DFT results

[DFT (r2SCAN)] Mg2ZrTiO6 [R3]: cell volume per atom = 10.8 Å³ per atom
[DFT-LDA] Rh₃Si [I4/mcm] (remark: doubtful: it includes the strain energy of another functional's geometry): heat of formation = -0.50 eV atom⁻¹
[hybrid DFT (HSE06)] (010) Br₃CsK₂ surface [Immm], d_slab = 13.7 Å: IP = 6.58 eV
[PBEsol+U] Fe2Si3Ge5As3P5 [P1]: cell volume per atom = 17.5 Å³ per atom
[PBEsol+DMFT] Co₄Ir₃Pt [P4mm]: calculated E_gap = 0.00 eV
[hybrid DFT (HSE06)] HfIr₄Zn₂Zr [P4/mmm], Sc_Zr, sublattice concentration 1/4: substitution energy E_sub = 0.02 eV
[r2SCAN+D3(BJ)] (100) Mg₂PtSiSr surface [I4mm], d_slab = 11.0 Å: specific surface energy = 1.32 J/m²
[DFT (PBEsol)] Cd₃SeTe₂ [Cc], P_Se, sublattice concentration 1/6: substitution energy E_sub = 1.83 eV
[DFT (PBEsol)] IrPb [Cmcm]: heat of formation = 0.27 eV atom⁻¹
[DFT (PBEsol)] (112̄0) BaPtSrZn surface [R3m], d_slab = 8.9 Å: electron work function = 2.76 eV
[DFT-LDA] CuSc₆Te₂ [P6̄2m], I_Te, sublattice concentration 1/6 (remark: doubtful: it includes the strain energy of another functional's geometry): substitution energy E_sub = 0.72 eV
[DFT (r2SCAN)] Sc2HfIr2 [P-3m1]: cell volume per atom = 19.7 Å³ per atom
[optB88-vdW] Se₄Ti₅ [I4/m], Bi_Ti (7-fold site), 20% Bi substitution: D(E) averaged from about 0.4 eV below to about 0.4 eV above E_F = 0.794 states/eV per atom
[DFT (r2SCAN)] BaMnAs2O8 [C2/m], (100) surface, 4.0 Å film (remark: not the ground state): largest on-site spin moment = 1.405 Bohr magnetons
[r2SCAN+SOC] Al₃InLa₂Pd₄ [C222], Pd_Al⁰ (4-fold site), 30 atoms per supercell: D(E) averaged from about 0.4 eV below to about 0.4 eV above E_F = 0.621 states/eV per atom
[HISS] MoO3-II [P21/m]: calculated widest band gap in the vicinity of the Fermi level = 3.907 eV, calculated energy gap between occupied and unoccupied states = 3.907 eV; vs measured: MoO3 (orthorhombic alpha-MoO3, Pnma): band gap 3.2 eV
[r2SCAN+SOC] (010) AcCFN₂ surface [P2₁/m], d_slab = 6.2 Å (remark: doubtful: it includes the strain energy of another functional's geometry): specific surface energy = 0.78 J/m²
[MACE-MPA-0 (machine-learned potential)] (110) Ga₂La₅ surface [Ibam], d_slab = 14.0 Å: specific surface energy = 0.69 J/m²
[hybrid DFT (HSE06)] zinc-blende CdS [F-43m], Pd substituting for Cd, 1 in 16 (remark: doubtful: differences from other cells or methods may come from unequal k-meshes, smearings or other settings): calculated widest band gap in the vicinity of the Fermi level = 0.433 eV, calculated energy gap between occupied and unoccupied states = 0.430 eV; vs measured: undoped CdS (sphalerite, F-43m): band gap 2.42 eV (298 K)
[HSE06+D3(BJ)] Hf4NbS10 [C2/m] (remark: doubtful: it includes the strain energy of another functional's geometry): heat of formation = -1.71 eV atom⁻¹
[DFT (r2SCAN)] (112̄0) C₄NbTa₂V surface [R3m], d_slab = 7.7 Å: specific surface energy = 3.34 J/m²
[r2SCAN+SOC] (100) AuPtRhTi surface [I4̄m2], d_slab = 11.9 Å (remark: doubtful: it includes the strain energy of another functional's geometry): specific surface energy = 2.20 J/m²
[DFT (r2SCAN)] Co₃Si [P6₃/mmc], Mg_Si, sublattice concentration 1/6: a-axis length = 4.937 Å, cell parameter along the c axis = 4.100 Å, ⟨d⟩ from the doped site to its 12 NNs = 2.542 Å, volume change per atom = 6.793 %
[DFT (PBEsol)] Pt2In3, (0001) film, about 11 Å thick: a-axis length = 4.543 Å, average nearest-neighbor distance = 2.748 Å, separation of the outermost nuclei along the surface normal = 9.410 Å
[AK13] Mn3WO6 [R-3], Ta substituting for W (site 1 of 2), 1 in 4 (remark: not the ground state): R(589 nm) = 19.58 %, index of refraction at 589 nm = 2.109, extinction coefficient at 589 nm = 0.907, index of refraction at 193 nm = 2.146, extinction coefficient at 193 nm = 0.911
[hybrid DFT (HSE06)] Bi4S3Te3 [Cm], neutral S-on-Te antisite (site 2 of 3), 30-atom cell: calculated widest band gap in the vicinity of the Fermi level = 0.877 eV, calculated energy gap between occupied and unoccupied states = 0.877 eV; vs measured: undoped Bi2Te1.5S1.5 (alloy, R-3m): band gap 0.2 eV (ARPES at 10-80 K)
[DFT-LDA] Hf₃S₇TeZr [Pm], Hᵢ⁰, 24 atoms per supercell: D(E) averaged from about 0.4 eV below to about 0.4 eV above E_F = 0.241 states/eV per atom
[r2SCAN+rVV10] HfO₆V₂ [C2/m], Fe_V, sublattice concentration 1/6: net spin magnetic moment per cell = 9 Bohr magnetons, largest on-site spin moment = 3.786 Bohr magnetons
[TASK] Bi₂InO₆Sc [R3], Cd_Sc, 25% Cd substitution: net spin magnetic moment per cell = 1 Bohr magnetons, largest on-site spin moment = 0.183 Bohr magnetons
[HSE12] (110) HfPd₄Zn₅ surface [P4/mmm], d_slab = 8.7 Å: calculated E_gap = 0.00 eV
[hybrid DFT (HSE06)] AgCu₆In [P6̄m2], Mn_Cu (site 1 of 2), sublattice concentration 1/18: D(E) averaged from about 0.4 eV below to about 0.4 eV above E_F = 0.208 states/eV per atom, spin polarisation near the Fermi level = -5.48 %, net spin magnetic moment per cell = 4.447 Bohr magnetons, largest on-site spin moment = 4.348 Bohr magnetons
[hybrid DFT (HSE06)] (110) FeTi₂ surface [I4/mmm], d_slab = 6.3 Å: D(E) averaged from about 0.2 eV below to about 0.2 eV above E_F = 0.571 states/eV per atom